Calculated properties

Measurements on GaTe (P63/mmc) find a smallest direct gap of 1.45 eV (film, optical transmission). Within r²SCAN+D3(BJ), a two-dimensional crystal of GaTe (R3m, rhombohedral) (1L nanosheet) is found to have a computed direct band gap of 2.385 eV.

Within PBE, the (100) facet of AlAs2Ga2P (I-4m2, tetragonal) (5.9 Å slab) is found to have a computed direct band gap of 0.653 eV.

A two-dimensional crystal of Bi3SbSeTe5 (Cm, monoclinic) (1L nanosheet) was studied in HSEsol, where its computed direct band gap equals 1.471 eV.

Within PBEsol, CdSb (Pbca, orthorhombic) (remark: doubtful: the gap is so narrow that the bands may be crossed or inverted) is found to have a computed direct band gap of 0.284 eV.

In the lab, InP (P63mc) shows a band gap of 1.42 eV (nanostructure, 300 K, photoluminescence). Within HSE06@PBE, wurtzite InP (P63mc) is found to have a computed direct band gap of 1.325 eV.

Within PBEsol, the (010) facet of HfO4Si (Cmmm, orthorhombic) (13.0 Å slab) is found to have a computed direct band gap of 1.465 eV.

Within HSE06@PBE, the (10-10) surface of Cd3MgZn2O6 (P31m) (15.2 Å film) is found to have a computed direct band gap of 2.087 eV.

In experiments on bulk BiBrO (P4/nmm), the smallest direct gap is 3.0 eV (293 K, optical absorption). Within HSE06@PBE, a two-dimensional crystal of tetragonal BiBrO (3-layer) is found to have a computed direct band gap of 3.458 eV.

When Ga0.25Al0.75N (alloy, P63mc) is measured, the band gap is 5.2 eV (film, doped, 295 K, photoluminescence). Within HSE06@PBE, the (11-20) facet of ordered Ga0.25Al0.75N (P3m1, trigonal) (4.7 Å slab) is found to have a computed direct band gap of 2.947 eV.

A two-dimensional crystal of portlandite (CaH2O2) (1L nanosheet) was studied in PBE+D3(BJ), where its computed direct band gap equals 3.661 eV.

A (11-20) film of SrPbCl4 (about 8 Å thick ({110} on the underlying cubic axes), with Hg for the outermost Pb) was studied in LDA, where its computed direct band gap equals 2.424 eV.

Within PBE+D3, Cd3HgS2Se2 (Cm) is found to have a computed direct band gap of 0.302 eV.